Calculations on Cu2InGaS4 (I-42m) with HSE06 yield a theoretical VBM–CBM gap of 1.5 eV.
With r2SCAN+D3(BJ), we obtain for monoclinic scandium gallium chloride ScGaCl₆ (#5) a formation enthalpy of -1.9 eV/atom.
With LDA, we obtain for cubic Y-Mg-Al compound YMgAl₄ (#216) a DOS near E_F (about ±0.2 eV) of 0.718 states/eV per atom.
With PBEsol, we obtain for rhombohedral cadmium scandium tin oxide CdSc₂SnO₆ (#146) (-1% axial strain in the [0001] direction) a V/N of 12 Å3/atom.
Calculations on Ru3Pt (I4/mmm) with PBEsol yield a DOS near E_F (about ±0.2 eV) of 0.995 states/eV per atom.
Calculations on tetragonal Lu₃O₄Br (#123) with HSE06 yield a theoretical smallest valence-to-conduction band gap at the same k-point of 3.095 eV.
With PBEsol, we obtain for orthorhombic scandium copper oxide Sc₃CuO (#63) (-1% axial strain in the [100] direction) a V/N of 16 Å3/atom.
With optB86b-vdW, we obtain for tetragonal Sc-Ag-Zn compound Sc₅Ag₄Zn (#123) a formation enthalpy of -0.3 eV/atom.
Calculations on triclinic C₉H₇N₃OTe (#2) with r2SCAN+D3(BJ) yield a formation enthalpy of -0.1 eV/atom.
With rVV10, we obtain for O (P41212) (at 2 GPa) (remark: doubtful) a V/N of 14 Å3/atom.
Calculations on Nb2MnFeIr2Al2 (P-4m2) with HISS (remark: doubtful: the cells may be in different spin or electronic states, so their differences needn't come from the stated change) yield a magnetization M of 0.1 μ_B/atom.
With PET-OMat-S (machine-learned potential), we obtain for ScInB2O6 (R-3) an elastic constant C44 of 65.60 GPa, a Poisson's ratio from the Hill-averaged bulk and shear moduli of 0.293, a longitudinal sound velocity v_l (polycrystalline) of 7.552 km s⁻¹, a polycrystalline transverse sound velocity of 4.083 km s⁻¹ and a θ_D from the mean sound velocity of 617.9 K.
Calculations on WMo2Ni2 (I4mm) with WC yield a theoretical VBM–CBM gap of 0.0 eV.
Measurements on Ti (P6/mmm) find a C13 of 60.8 GPa (300 K, measured polycrystal stiffness), a C33 of 228.4 GPa (300 K, measured polycrystal stiffness) and a C44 of 70.5 GPa (300 K, measured polycrystal stiffness). Measurements on Ti (P63/mmc) find a longitudinal speed of sound of 6.07 km/s (polycrystal, 295 K) and a transverse speed of sound of 3182 m/s (293 K). Measurements on Ti (hcp, P63/mmc) find a Poisson's ratio of 0.34. With PBEsol, we obtain for Ti (P6/mmm) an elastic constant C13 of 59.52 GPa, an elastic constant C33 of 263.0 GPa, an elastic constant C44 of 56.48 GPa, a Poisson's ratio from the Hill-averaged bulk and shear moduli of 0.276, a longitudinal sound velocity v_l (polycrystalline) of 6.557 km s⁻¹ and a polycrystalline transverse sound velocity of 3.649 km s⁻¹.
With LDA, we obtain for a two-dimensional (2D) nanosheet of CdSnSeTe (ε_biax = +2% in plane) (remark: doubtful) an E_vac − E_VBM of 5.0 eV.
Experiment gives Cu3Au (Pm-3m) a C11 of 190.7 GPa (single crystal), a C12 of 135 GPa (L1_2, single crystal, 298 K) and a C44 of 66.3 GPa (fcc, single crystal, ordered). Experiment gives Cu3Au (fcc, Fm-3m) a Young's modulus of 114.74 GPa (polycrystal). With optB86b-vdW, we obtain for L12 Cu3Au (Pm-3m) a DOS near E_F (about ±0.2 eV) of 0.290 states/eV per atom, a modulus of rigidity (Hill average) of 50.09 GPa, an E_Hill of 135.6 GPa, an elastic constant C11 of 193.5 GPa, an elastic constant C12 of 133.8 GPa and an elastic constant C44 of 70.89 GPa.
Calculations on tetragonal Ti-Ag compound Ti₂Ag (#139) (+1.5% [100] uniaxial strain, lateral dimensions fixed) with PBEsol yield a DOS near E_F (about ±0.2 eV) of 0.711 states/eV per atom, an avg. Fermi velocity v_F of 3.239 10⁵ m/s, a ΔE vs. the undeformed cell of 2.021 meV/atom and a uniaxial tensile stress (negative in compression) of 2.808 GPa.
With r²SCAN, we obtain for hexagonal titanium tantalum carbide Ti₂TaC (#194) (pressurized to 20 GPa) a DOS near E_F (about ±0.2 eV) of 0.770 states/eV per atom.
With r²SCAN, we obtain for Zr2Ti2Si3 (C2/m) a ⟨d_NN⟩ (Si site, 6-fold coordination) of 2.611 Å.
Calculations on antiperovskite Lu₃AlC (#221) with PET-OMat-S (machine-learned potential) yield an incompressibility of 87 GPa.
Calculations on orthorhombic Lu-Pd-Al compound LuPdAl (#62) (-3% axial strain in the [001] direction) with PBEsol yield a DOS near E_F (about ±0.4 eV) of 0.472 states/eV per atom, a ΔE vs. the undeformed cell of 4.794 meV/atom and a uniaxial tensile stress (negative in compression) of -2.883 GPa.
With optB86b-vdW, we obtain for orthorhombic Cu-Au-Sn compound CuAuSn₈ (#21) (biaxial ε_∥ = +1.6%, (010) plane) a DOS near E_F (about ±0.2 eV) of 0.475 states/eV per atom.
With TPSS, we obtain for tetragonal Ti-Ru compound Ti₃Ru (#123) a DOS near E_F (about ±0.2 eV) of 1.244 states/eV per atom and an avg. Fermi velocity v_F of 2.733 10⁵ m/s.
Calculations on orthorhombic hafnium triselenide (#63) with LDA (remark: doubtful: it includes the strain energy of another functional's geometry) yield a formation enthalpy of -1.0 eV/atom.